First-principles data

Co₂FeGa (No. 225) was studied in revTPSS, where its net moment equals 1.25 μB per atom. Experiment gives Co2FeGa (Fm-3m) a saturation moment per atom of 1.26 μB.
Within RPBE, fct iron platinum is found to have a longitudinal speed of sound of 4.54 km/s, a transverse speed of sound of 2.42 km/s and a Debye temperature of 328 K. When FePt (L1_0, P4/mmm) is measured, the Debye temperature is 340 K (correlated Debye model).
Within vdW-DF3-opt2, fluorite cadmium fluoride (No. 225) is found to have an elastic constant C33 of 178 GPa, an elastic constant C44 of 20.4 GPa and an elastic constant C66 of 20.4 GPa. In the lab, it shows a C44 of 21.75 GPa (fluorite, single crystal, 300 K, ultrasonic).
Within PBE, TaPt₃ (No. 11) is found to have an energy of formation of -0.72 eV per atom.